{"compound": "AsAuBa", "space_group": "P6_3/mmc", "method": "DFT (PBEsol)", "Hill-averaged shear modulus GH [GPa]": 33.48, "Hill Young's modulus EH [GPa]": 84.62, "C11 [GPa]": 128.8, "C12 [GPa]": 49.00, "C13 [GPa]": 33.48, "C33 [GPa]": 74.00}
{"compound": "CsCl-type CdSc", "method": "DFT (PBEsol)", "C44 [GPa]": 63.76, "ν_VRH": 0.294, "polycrystalline longitudinal sound velocity [km/s]": 4.508, "transverse sound velocity vt of the polycrystalline aggregate [km/s]": 2.435, "Debye temperature from elastic constants [K]": 292.5}
{"compound": "C2HfSi", "space_group": "R3m", "system": "uniaxial strain ∥ [0001]: -1%", "method": "DFT (r2SCAN)", "remark": "doubtful", "electron band mass [m₀]": 0.48}
{"compound": "NbV3", "space_group": "Fm-3m", "method": "DFT (PBEsol)", "polycrystalline longitudinal sound velocity [km/s]": 5.620, "transverse sound velocity vt of the polycrystalline aggregate [km/s]": 2.006, "Debye temperature from elastic constants [K]": 280.7, "measured": "Nb0.25V0.75 (alloy, Im-3m): Debye temperature 319 K (calorimetric)"}
{"compound": "L12 ScPt3", "space_group": "Pm-3m", "system": "+1.5% uniaxial strain along [001]", "method": "DFT (PBEsol)", "density ρ [g/cm^3]": 16.86, "average nearest-neighbour interatomic distance [angstrom]": 2.781, "shortest Pt nearest-neighbour distance [angstrom]": 2.781, "first-shell Pt bond distance (max.) [angstrom]": 2.809, "strain averaged over the two transverse directions [%]": -0.497}
{"compound": "AgPtRuTi", "space_group": "F-43m", "method": "DFT (PBEsol)", "direction-averaged ρλ [10⁻¹⁶ Ω m²]": 10.13}
{"compound": "Al2B6Ta", "space_group": "R-3m", "method": "DFT (PBEsol)", "average DOS within approximately ±0.4 eV of the Fermi level [states/eV per atom]": 0.153, "Hill-averaged shear modulus GH [GPa]": 144.7, "Hill Young's modulus EH [GPa]": 358.5, "ω_max(Γ) of the simulation cell [1/cm]": 991.6, "ν_VRH": 0.238, "polycrystalline longitudinal sound velocity [km/s]": 8.143}
{"compound": "Heusler AlHfNi2", "space_group": "Fm-3m", "method": "DFT (PBEsol)", "atomic volume [Å3/atom]": 13.6}
{"compound": "wurtzite AlN", "space_group": "P6_3mc", "system": "+1% (0001) biaxial strain", "method": "LAK", "electron band mass [m₀]": 0.31}
{"compound": "BN", "space_group": "F-43m", "system": "+1.2% uniaxial strain along [110]", "method": "DFT (LDA)", "electron band mass [m₀]": 0.39}
{"compound": "layered hexagonal MgMoN2", "system": "+1% (0001) biaxial strain", "method": "DFT (PBEsol)", "atomic volume [Å3/atom]": 9.7, "measured": "unstrained MgMoN2 (P63/mmc): volume 9.68 Å³/atom (298 K, diffraction)"}
{"compound": "pyrite FeS2", "system": "P = 20 GPa", "method": "DFT (PBE)", "atomic volume [Å3/atom]": 12.0, "measured": "FeS2 (Pa-3) at ambient pressure: volume 13.25 Å³/atom (diffraction)"}
{"compound": "MgO2Zn", "space_group": "R3m", "method": "DFT (PBEsol)", "B0 [GPa]": 133}
{"compound": "NaCl-type HNa", "method": "DFT (PBE)", "B0 [GPa]": 23, "measured": "bulk modulus 19 GPa (NaCl)"}
{"compound": "Al2CoNi", "space_group": "P4/mmm", "method": "revTPSS", "remark": "doubtful: it includes the strain energy of another functional's geometry", "excess enthalpy over a mechanical mixture of Pm-3m NiAl and Pm-3m CoAl [meV atom⁻¹]": 17.60}
{"compound": "rutile F2Mg", "space_group": "P4_2/mnm", "system": "P = 2 GPa", "method": "PBE+D3(BJ)", "atomic volume [Å3/atom]": 10.8, "measured": "F2Mg (P42/mnm) at ambient pressure: volume 10.88 Å³/atom (diffraction)"}